Calculated properties

L12 FeNi3, -3% uniaxial strain along [110]; HSE06; net moment 1.5 μB per atom [observed: unstrained FeNi3 (Cu3Au type, Pm-3m): saturation moment per atom 1.2 μB (ordered, approximate)]
tetragonal indium gadolinium platinum germanide InGdPtGe2 in I-4m2, No. 119; r2SCAN; net moment 1.4 μB per atom
trigonal Cr2SiMoC4 in P3m1, No. 156, on the lattice of Ti2SiMoC4; LAK; net moment 0.7 μB per atom
monoclinic Fe-Ni compound Fe3Ni2 in C2/m, No. 12; PBEsol; net moment 1.7 μB per atom [observed: Fe0.6Ni0.4 (alloy, Fm-3m): saturation moment per atom 1.8 μB (experimental value quoted from Swartzendruber et al.)]
orthorhombic dimanganese nitride (Mn2N) in Pnnm, No. 58; LDA; net moment 1.2 μB per atom
orthorhombic barium copper oxide BaCu3O4 in Cmmm, No. 65; BEEF-vdW; net moment 0.1 μB per atom
orthorhombic scandium titanium telluride Sc2TiTe4 in Cmmm, No. 65, on the lattice of Sc2HfTe4; HSE06; net moment 0.2 μB per atom
full-Heusler SnFeCo2; r2SCAN+SOC; net moment 1.5 μB per atom [observed: SnFeCo2 (Fm-3m): saturation moment per atom 1.295 μB (film, 5 K, magnetometry)]
monoclinic scandium chromium indium sulfide Sc6Cr2InS3 in C2/m, No. 12; r2SCAN (remark: not the ground state); net moment 0.7 μB per atom
rhombohedral vanadium disulfide (VS2) in R-3m, No. 166, +0.8% biaxial strain in the (0001) plane; TM; net moment 0.2 μB per atom
hexagonal molybdenum vanadium telluride MoVTe4 in P-6m2, No. 187, -4.5% uniaxial strain along [1-100]; r2SCAN; net moment 0.2 μB per atom
MoFe2Al in Fm-3m; r2SCAN+SOC (remark: not the ground state; doubtful); net moment 0.8 μB per atom
orthorhombic Mn-Au compound MnAu5 in Cmmm, No. 65, on the lattice of MnPd5; HSE06; net moment 0.8 μB per atom
rhombohedral nickel tin fluoride NiSnF6 in R-3, No. 148, -2% uniaxial strain along [0001]; LAK; net moment 0.2 μB per atom
Zr2FeZn in P4/mmm; r2SCAN; net moment 0.1 μB per atom
IrAsO4 in I41md; rMS-RPBEl; net moment 0.0 μB per atom